Simulation summary

GeBiSe$_3$ (P-31m) by rVV10 -> formation energy per atom -0.3 eV per atom
NbMo (Cmm2) by r²SCAN -> electrical resistivity at 300 K 7 uOhm cm
BaIrRhO6 (P312), -0.5% uniaxial strain along [0001] by HSE -> atomic volume 15 Å³/atom
Cd2Hg2ZnSe5 (Cm) by PET-MAD-S 1.6 (machine-learned potential) -> lowest optical-branch frequency at the BZ center (negative for an imaginary mode) 20.97 1/cm
BaZnO2 (Cmcm) by RPA@r2SCAN -> formation energy per atom -2.3 eV per atom
ringwoodite (Mg$_2$SiO$_4$), -1.2% biaxial strain in the (001) plane by GGA-PBEsol -> theoretical direct band gap 5.053 eV; vs experimental value: unstrained Mg2SiO4 (forsterite, Pnma): band gap = 7.8 eV
LaLu$_2$In (P4/mmm) by MACE-MPA-0 (machine-learned potential) -> elastic stiffness coefficient c$_{44}$ 38.48 GPa, ν$_{VRH}$ 0.280, longitudinal sound speed in the polycrystalline material 3.034 km s⁻¹, transverse elastic wave velocity in the polycrystal 1.677 km s⁻¹, θ$_D$ from elastic constants 179.9 K
KBiS$_2$ (R3m) by mBJ -> theoretical band gap 2.2 eV; vs experimental value: KBiS2 (R-3m): band gap = 1.55 eV (powder, diffuse reflectance)